Task: estimate the PET-OMAD-S (machine-learned potential) result for AuIn<sub>5</sub> intermetallic (space group P4/mmm).
Answer: average volume per atom 23.8 Å^3/atom

Task: estimate the PBEsol result for KLiSO<sub>4</sub> (space group I-4).
Answer: average volume per atom 15.8 Å^3/atom
Experimentally, KLiSO4 (P63) has a volume of 14.12 Å³/atom (diffraction).

Task: estimate the PET-MAD-S 1.6 (machine-learned potential) result for Ga<sub>2</sub>SrPo<sub>4</sub> (space group I422).
Answer: average volume per atom 35.6 Å^3/atom

Task: estimate the HSE06 result for LaLuS2 (space group R-3m).
Answer: average volume per atom 22.2 Å^3/atom